First-principles data

| crystal | space group | system | functional | remark | result | experimental value |
|---|---|---|---|---|---|---|
| BaCaSnO4 | Cmcm | - | SevenNet-0 (machine-learned potential) | without LO-TO splitting | highest-frequency Γ mode without LO–TO splitting 728 1/cm | - |
| orthorhombic Mg-Hf-Ni-Pd compound Mg3Hf3NiPd5 | Cmm2 | at 4 gigapascals | r2SCAN meta-GGA | - | wavenumber of the lowest-lying optical phonon at the Brillouin zone centre (negative if imaginary) 65.91 1/cm | - |
| antiperovskite AlCTi3 | - | uniaxial strain ε = +1.5% along [110] | HSE06 hybrid DFT | without LO-TO splitting | highest-frequency Γ mode without LO–TO splitting 723 1/cm | - |
| HfRh2Zn | Pmmm | - | DFT (PBEsol) | - | Voigt–Reuss–Hill shear modulus 49.75 GPa; isotropic Young's modulus in the Voigt–Reuss–Hill (VRH) scheme 137.7 GPa; Poisson's ratio (Voigt–Reuss–Hill average) 0.384 | - |
| CsSrCO3F | P-6m2 | - | PBEsol+D3(BJ) | - | calculated Eg^dir 4.474 eV | - |
| orthorhombic CSiSn | Imm2 | - | vdW-DF-cx | - | volume 17.2 Å^3/atom | - |
| CsLi2TeBr | I4mm | - | r2SCAN-L | - | conduction-band effective mass 0.40 m_0 | - |
| tetragonal Nb-Pd compound Nb3Pd2 | I4/mmm | (001) plane strained biaxially by +1.5% | PET-OMat-S (machine-learned potential) | - | wavenumber of the lowest-lying optical phonon at the Brillouin zone centre (negative if imaginary) 65.48 1/cm | - |
| monoclinic IO2PbSb | P2_1/m | - | HSE06 hybrid DFT | - | I–neighbour distance averaged over the 10 closest atoms 3.711 angstrom | - |
| triclinic GeLi2MgS3Se | P1 | - | DFT (PBEsol) | - | volume 21.4 Å^3/atom | - |
| LiAgGa2Se4 | I-4 | - | HSE06 hybrid DFT | - | volume 24.3 Å^3/atom | - |
| tetragonal Hf-Ta-Ag compound HfTaAg | P4/nmm | - | DFT (PBEsol) | - | phonon-induced electrical resistivity parallel to the basal plane at 300 K 21.40 μΩ·cm; ρc (phonon-limited, 300 K) 39.36 μΩ·cm; electron-phonon mass enhancement parameter λ 0.540; conduction-electron mean free path at 300 K 4.446 nm | - |
| tetragonal cesium aluminum oxide (CsAlO2) | I4_1/amd | - | revTPSS | - | volume 16.9 Å^3/atom | CsAlO2 (Fd-3m): volume = 16.60 Å³/atom (diffraction) |
| half-Heusler CoSnTa | - | - | r2SCAN meta-GGA | - | calculated Eg^dir 1.720 eV | - |
| monoclinic Cd2Pb2S3Te | Pm | uniaxial strain ε = +4.5% along [010] | DFT (PBEsol) | without LO-TO splitting | highest-frequency Γ mode without LO–TO splitting 288 1/cm | - |
| tetragonal zirconium platinum oxide (ZrPtO4) | I4_1md | - | MS-B86bl | - | conduction-band effective mass 1.19 m_0 | - |
| Pb5SnS4Se2 | P-3m1 | +2.4% biaxial strain in the (11-20) plane | r2SCAN meta-GGA | - | wavenumber of the lowest-lying optical phonon at the Brillouin zone centre (negative if imaginary) -79.87 1/cm | - |
| trigonal scandium indium aluminum oxide (ScInAl2O6) | P-3m1 | - | DFT (PBEsol) | - | mh* (harmonic average over directions) 1.586 m_0; Voigt–Reuss–Hill shear modulus 97.14 GPa; isotropic Young's modulus in the Voigt–Reuss–Hill (VRH) scheme 251.2 GPa; elastic stiffness constant C11 312.9 GPa; elastic stiffness constant C12 152.2 GPa | - |
| tetragonal Ti-Nb-In compound Ti3NbIn2 | P4/mmm | at 10 gigapascals | DFT-LDA | - | volume 16.3 Å^3/atom | - |
| rocksalt InN | - | - | r2SCAN+SOC | - | calculated energy band gap 0.42 eV | InN (P63mc): band gap = 0.7 eV (approximate) |
| monoclinic CdClI2 | C2 | - | DFT (PBEsol) | doubtful: the cell and its end members may not have kept one structure | E_mix (ref. CdI3 and CdCl3, both C2) 21.80 meV atom⁻¹ | - |
| rhombohedral Ba-Co-Ga compound Ba2CoGa | R3m | uniaxial strain ε = +0.5% along [11-20] | r2SCAN meta-GGA | - | lattice parameter a 4.283 angstrom; lattice parameter c 26.79 angstrom; mass per unit volume 4.699 g/cc; mean nearest-neighbour (NN) spacing 2.884 angstrom; minimum first-shell coordination distance d_min of Co 2.472 angstrom; longest Co bond length in the first coordination shell 2.481 angstrom | - |
| CdSnPAs | I212121 | +2% biaxial strain in the (100) plane | DFT (PBEsol) | - | wavenumber of the lowest-lying optical phonon at the Brillouin zone centre (negative if imaginary) 50.24 1/cm | - |
| orthorhombic SeSn3Te3Zn | Amm2 | - | HSE06 hybrid DFT | - | calculated energy band gap 0.19 eV | - |